Calculated properties

Crystal & Symmetry & Case & Theory & Remark & Result & measured \\
\hline
NbNi & No. 123 & - & r2SCAN & without LO-TO splitting & highest-frequency Γ mode without LO–TO splitting 241 cm^-1 & - \\
Mg₂Cd₂ZnS₅ & No. 44 & - & PET-MAD-S 1.6 (machine-learned potential) & without LO-TO splitting & highest-frequency Γ mode without LO–TO splitting 402 cm^-1 & - \\
BaSrBi₂O₂S₃ & No. 8 & - & MACE-MPA-0 (machine-learned potential) & - & lowest optical phonon frequency at Γ (imaginary shown as negative) 32.39 cm^-1 & - \\
beta-BeO & - & - & LDA & - & ε(0) 6.7 & BeO (P63mc): static permittivity 6.5 (298 K) \\
Pt₈Cu & No. 139 & - & r2SCAN & without LO-TO splitting & highest-frequency Γ mode without LO–TO splitting 185 cm^-1 & - \\
gamma-TeO₂ & - & [100] axis strained uniaxially by -1.2% & revPBE0 & - & theoretical smallest valence-to-conduction band gap at the same k-point 5.234 eV & unstrained TeO2 (alpha-TeO2 (paratellurite), P41212): smallest direct gap 3.79 eV (powder, diffuse reflectance spectroscopy) \\
CaMgAu₂Al & No. 119 & - & PBEsol & - & lowest optical phonon frequency at Γ (imaginary shown as negative) 67.79 cm^-1; basal-plane ρ_e-ph at 300 K 12.25 μΩ·cm; ρ_c (phonon-limited, 300 K) 15.19 μΩ·cm; electron-phonon coupling parameter 0.393; electronic MFP λ_e (T = 300 K) 9.068 nm & - \\
InBN₂ & No. 115 & [001] axis strained uniaxially by +1.5% & DD-RSH-CAM & - & theoretical band gap 1.80 eV & - \\
LiInS₂ & No. 156 & - & r2SCAN & - & volume 20.4 Å^3/atom & LiInS2 (Pna21): volume 22.43 Å³/atom (diffraction) \\
InGa₃Al₂P₆ & No. 25 & - & r2SCAN & doubtful & m_e* 0.31 m_e & - \\
HfTiS₂Se₂ & No. 164 & - & r2SCAN+D3(BJ) & - & cell parameter a 3.588 Å; unit cell dimension c 11.86 Å; calculated density 5.631 g cm⁻³; average nearest-neighbor distance ⟨d_NN⟩ 2.547 Å; average nearest-neighbor distance around Ti (CN = 6) 2.462 Å & - \\
Sr2CaAl & P4/mmm & - & r2SCAN & - & bulk resistivity × MFP, basal plane 22.79 10⁻¹⁶ Ω m²; bulk resistivity × MFP, c direction 17.11 10⁻¹⁶ Ω m² & - \\
BaPdP₂ & No. 63 & - & HSE06 & - & density of states N(E) averaged over approximately E_F ± 0.2 eV 0.273 states/eV per atom & - \\
3R-GaSe & - & [11̄00] axis strained uniaxially by +0.8% & r2SCAN+D3(BJ) & doubtful: two programs disagree under rev-vdW-DF2 & theoretical band gap 1.36 eV & unstrained GaSe (R3m): band gap 2.0 eV \\
TiNbVW & No. 216 & +0.75% biaxial strain parallel to (001) & PET-OMAD-S (machine-learned potential) & - & lowest optical phonon frequency at Γ (imaginary shown as negative) 146.6 cm^-1 & - \\
KSbSe2 & R-3m & - & PET-OMat-S+D3(BJ) (machine-learned potential) & without LO-TO splitting & highest-frequency Γ mode without LO–TO splitting 185 cm^-1 & - \\
In3IrAu2 & P4/mmm & on the lattice of Mg3IrAu2 & rMS-RPBEl & - & density of states N(E) averaged over approximately E_F ± 0.2 eV 0.399 states/eV per atom & - \\
CdGaBiSe & R3m & - & HSE06 & - & theoretical band gap 0.00 eV & - \\
Ti₃Ge₂Si₄ & No. 21 & - & HSE06 & - & theoretical band gap 0.00 eV & - \\
chalcopyrite AgGaS₂ & - & - & LDA & - & theoretical band gap 0.94 eV & band gap 2.7 eV (300 K, thermal gap) \\
Nb₃VFe₄Sb₄ & No. 215 & - & PET-OMat-S (machine-learned potential) & - & transverse elastic wave velocity in the polycrystal 3.139 km/s; Debye temperature Θ_D from the average sound velocity 402.4 K & - \\
Pd4Zn2AgSn & P4/mmm & - & HSE06 & - & density of states N(E) averaged over approximately E_F ± 0.2 eV 0.313 states/eV per atom & - \\
Ga₃AlSb₂PN & No. 6 & - & PBEsol & - & speed of sound (longitudinal, polycrystalline) 4.785 km/s; transverse elastic wave velocity in the polycrystal 2.637 km/s; Debye temperature Θ_D from the average sound velocity 319.2 K & - \\
KAs₄O₆I & No. 191 & - & PBEsol & - & volume 18.5 Å^3/atom & volume 18.45 Å³/atom (diffraction) \\
LiZnSH & No. 166 & - & r2SCAN+D3(BJ)-ATM+SOC & - & formation energy -0.77 eV per atom & - \\
Nb2W2C3 & R3m & - & PET-OMAD-S (machine-learned potential) & - & bulk modulus B 291 GPa & - \\
In4P3Sb & R3m & - & r2SCAN & - & calculated density 5.002 g cm⁻³; average nearest-neighbor distance ⟨d_NN⟩ 2.587 Å; cell parameter a 4.286 Å; unit cell dimension c 42.19 Å; average distance from the P site to its 4 nearest neighbors 2.590 Å & - \\
LaHfNbO₆ & No. 163 & - & r2SCAN+D3(BJ)-ATM & - & lowest optical phonon frequency at Γ (imaginary shown as negative) 66.58 cm^-1; average ε_∞ 4.320; directionally averaged long-wavelength refractive index 2.078; birefringence (n_e − n_o) -0.180 & - \\
Ni2TaAl3 & Cmmm & - & PET-OMat-S (machine-learned potential) & - & formation energy -0.37 eV per atom & - \\
HfSnZrSe₅Te & No. 8 & - & SOGGA & doubtful: it includes the strain energy of another functional's geometry & formation energy -0.88 eV per atom & - \\
CaAuAl₆ & No. 123 & - & HSE06 & - & formation energy -0.31 eV per atom & - \\
Sn₂Ge₂SeS₂Te & No. 6 & - & rVV10 & - & m_e* 0.39 m_e & - \\